Q: What does PET-OMat-S (machine-learned potential) give for zinc-blende ZnO (under biaxial strain of -1.5% in the (111) plane, other dimensions fixed)?
A: The lowest optical phonon at the zone centre (negative if imaginary) is 382.9 cm⁻¹.

Q: What does r2SCANh give for CsCl-type RbBr (+2.25% uniaxial deformation along [110], cell otherwise fixed)?
A: The calculated band gap is 5.49 eV.
Experimentally, unstrained RbBr (rocksalt, Fm-3m) has a band gap of 7.4 eV.

Task: estimate the DFT (PBE) result for tetragonal Ti₄Ni₃P₈ (P4̄m2) (-2.4% (001) biaxial strain).
Answer: volume 13.3 Å³/atom

Task: estimate the DFT (PBEsol) result for trigonal GaAlPAs (P3m1) (+1% (0001) biaxial strain) (remark: doubtful).
Answer: mean electronic relative permittivity 10.61 and long-wavelength refractive index (mean over directions) 3.257

Task: estimate the DFT (PBEsol) result for monoclinic Ta₄Co₆RhCu (Cm).
Answer: density of states within about 0.4 eV of the Fermi level 1.273 states/eV per atom, spin polarisation near the Fermi level -8.02 % and largest spin moment on one atom 0.884 μB

Task: estimate the PET-MAD-S 1.6 (machine-learned potential) result for TiV (Pm-3m) (remark: without LO-TO splitting).
Answer: highest zone-center phonon frequency 259 cm-1

Task: estimate the PET-MAD-S 1.6+D3(BJ) (machine-learned potential) result for Zn2SeTe (P-4m2) (+2% uniaxial strain along [110]).
Answer: energy relative to the unstrained cell 1.387 meV/atom and uniaxial stress, positive in tension 0.933 GPa

Task: estimate the GFN1-xTB (tight binding) result for cubic NiSi₂ (Fm3̄m) (+1.5% [001]/[110] shear strain).
Answer: lowest optical phonon at the zone centre (negative if imaginary) 174.2 cm⁻¹

Task: estimate the DFT (r2SCAN) result for orthorhombic ZrTiO₄ (Cmmm) (-1.6% (100) biaxial strain).
Answer: calculated smallest direct gap 2.793 eV
Experiment gives unstrained ZrTiO4 (alloy, Pbcn) a band gap of 3.65 eV (diffuse reflectance at room temperature).

Q: What does DFT (PBE) give for SrPbSn2O6 (I-42m) (-1% uniaxial strain along [110])?
A: The mean electron effective mass is 0.44 m_e.

Task: estimate the DFT (PBEsol) result for monoclinic Al₂P₃ (C2/m).
Answer: volume 18.9 Å³/atom

Task: estimate the SCAN result for cubic Sr₂SnZrO₆ (Fm3̄m).
Answer: mean electron effective mass 0.38 m_e

Q: What does PBE+U give for rhombohedral Li₄ScCo₃O₈ (R3̄m)?
A: The lattice constant a is 5.769 Å and the lattice constant c is 14.46 Å.

Task: estimate the DFT (PBE) result for tetragonal NaBiNb₂O₆ (P4mm).
Answer: density 6.368 g/cm³, mean distance to the nearest neighbour 2.126 Å, lattice constant a 5.767 Å, lattice constant c 4.028 Å and mean distance from the Nb site to its 6 nearest neighbours 2.032 Å

Q: What does MACE-MPA-0 (machine-learned potential) give for monoclinic Zr₃Hf₂O₁₀ (C2/m)?
A: The volume is 11.2 Å³/atom.

Q: What does DFT (PBEsol) give for beta-Ge₃N₄ (P6₃/m) (ε_[11̄00] = +3.6%, uniaxial)?
A: The mean electron effective mass is 0.24 m_e.

Task: estimate the SCAN result for rhombohedral LaFeO₃ (R3̄c) (at a pressure of 8 GPa).
Answer: net magnetic moment 0.74 μB/atom
In experiments on LaFeO3 (orthorhombic perovskite, Pnma) at ambient pressure, the saturation moment per atom is 0.0088 μB (single crystal, in a saturating field, weak ferromagnetic moment of canted antiferromagnet).

Q: What does DFT (PBEsol) give for trigonal CoAgCu₂Al₆ (P3m1)?
A: The volume is 14.9 Å³/atom.

Task: estimate the PET-OMAD-S (machine-learned potential) result for Ga4Se3Te3 (C2).
Answer: lowest optical phonon at the zone centre (negative if imaginary) 41.77 cm⁻¹

Task: estimate the DFT (PBEsol) result for orthorhombic Al₃PAs₂ (Imm2).
Answer: longest distance from Al to its first shell of neighbours 2.456 Å

Q: What does r2SCAN+D3(BJ) give for Ga2PSb (R3m)?
A: The calculated band gap is 0.00 eV.

Q: What does DFT (PBE) give for β-Co?
A: The volume is 10.9 Å³/atom.
Experiment gives Co (Fm-3m) a volume of 11.17 Å³/atom (diffraction).

Q: What does PET-OMAD-S (machine-learned potential) give for tetragonal TiVC₂ (P4/mmm)?
A: The bulk modulus is 254 GPa.

Q: What does DFT (PBEsol) give for trigonal InAlN₂ (P3m1) (+1% (112̄0) biaxial strain)?
A: The lowest optical phonon at the zone centre (negative if imaginary) is 142.2 cm⁻¹.